DFT results

With PBE, we obtain for TiHfSrBaO$_6$ in Pmmm (+1% isotropic strain within the (001) plane) a longest Hf bond length in the first coordination shell of 2.099 Å and a lattice strain Δd/d$_0$ of the (001) planes of -0.622 %.
Calculations on Zn$_3$Be$_2$Se$_2$Te$_3$ in R3m with r²SCAN yield an orientationally averaged effective hole mass (harmonic average) of 0.317 m₀.
Calculations on Ba2ZrTiO6 in P4/mmm with GW (G₀W₀@PBE) yield a computed smallest valence-to-conduction band gap at the same k-point of 3.326 eV.
With PBE, we obtain for GaAl$_2$N$_3$ (gallium aluminum nitride) in Cm a distance from aluminum to the closest atom in its first coordination shell of 1.894 Å and a longest Al bond length in the first coordination shell of 1.924 Å.
Calculations on Pt$_2$Ti$_2$SiGe in P$\bar{4}$m2 with AM05 yield a cell volume per atom of 16.9 Å³/atom.
Calculations on CuMnO$_2$ (copper manganese oxide) in P$\bar{1}$ (at a pressure of 4.5 GPa) with r2SCAN+rVV10 yield a computed band gap E$_g$ of 0.85 eV.
With r²SCAN, we obtain for Cu3Au-type Pt$_3$Ti a ΔE$_f$ of -0.92 eV per atom.
Calculations on tetragonal InGaAl2P4 in P-42m (-1.2% [001] uniaxial strain) with PET-OMAD-S (machine-learned potential) yield a strain energy of 0.589 meV atom⁻¹ and an axial stress under uniaxial loading (tensile positive) of -0.754 GPa.
With PBEsol, we obtain for Ge$_2$CO$_6$ in C222 a cell volume per atom of 13.1 Å³/atom.
With PBE, we obtain for SrIBr in P4/nmm (at a pressure of 1 GPa) a lattice parameter along the a axis of 5.438 Å, a cell parameter along the c axis of 7.649 Å, a crystal density of 4.323 g cm⁻³, a mean nearest-neighbor separation of 3.298 Å, a distance from iodine to the closest atom in its first coordination shell of 3.409 Å and a longest I bond length in the first coordination shell of 3.845 Å.
With PET-OMAD-S (machine-learned potential), we obtain for α-PbCsI$_3$ a cell volume per atom of 48.7 Å³/atom. Experiment gives PbCsI3 (Pnma) a volume of 47.46 Å³/atom (295 K, diffraction).
Calculations on HgSiNP in P3m1 with PET-OMat-S (machine-learned potential) yield a ΔE$_f$ of 0.13 eV per atom.
Calculations on Co4GeBi in P-6m2 with LDA yield an average DOS within approximately ±0.2 eV of the Fermi level of 1.213 states/eV per atom, a spin polarization near the Fermi level of -21.38 % and a maximum local spin moment of 0.509 Bohr magnetons.
Calculations on W2NbCN2 in Cm (Cm order with 56% unlike pairs) with PBE yield a cell volume per atom of 11.3 Å³/atom.
Calculations on AuCd3 in Pm-3m with MACE-MPA-0 (machine-learned potential) yield a cell volume per atom of 20.4 Å³/atom. Experiment gives AuCd3 (P63cm) a volume of 20.38 Å³/atom (diffraction).
Calculations on In$_2$NP in P3m1 (strained +2.25% in shear between [11$\bar{2}$0] and [0001]) with PBEsol yield an average DOS within approximately ±0.2 eV of the Fermi level of 0.127 states/eV per atom, a strain energy of 0.843 meV atom⁻¹ and a shear stress component of 0.602 GPa.
Calculations on Pb$_2$HfZrO$_6$ (lead hafnium zirconium oxide) in P4/mmm with GW (G₀W₀@PBE) yield a computed band gap E$_g$ of 2.62 eV.
With PET-OMAD-S+D3(BJ) (machine-learned potential), we obtain for In3Al4NAs6 in R3m a ΔE$_f$ of -0.13 eV per atom.
Calculations on B$_4$SbP$_3$ in P$\bar{4}$3m with PBE yield a lattice parameter along the a axis of 4.731 Å, a crystal density of 4.045 g cm⁻³ and a mean nearest-neighbor separation of 2.030 Å.
Calculations on ZrCdO$_2$Br$_2$ in P4mm (at a pressure of 1 GPa) with LDA yield a computed smallest valence-to-conduction band gap at the same k-point of 1.241 eV.
With PBE+D3, we obtain for matlockite-type BaFI in P4/nmm (+0.8% uniaxial strain along [100]) a computed band gap E$_g$ of 3.89 eV.
With vdW-DF-C09, we obtain for LuLaTe$_6$ (lutetium lanthanum telluride) in Amm2 (-2.4% strain applied along the [100] axis) an average DOS within approximately ±0.2 eV of the Fermi level of 0.251 states/eV per atom.
Calculations on the Na-Y-Bi compound NaYBi in I4/mmm (-3% isotropic strain within the (001) plane) with PBE yield a cell volume per atom of 28.2 Å³/atom.
With rev-vdW-DF2, we obtain for ordered HfSe$_{1.75}$Te$_{0.25}$ in Pm (+1% isotropic strain within the (001) plane) a computed band gap E$_g$ of 0.00 eV.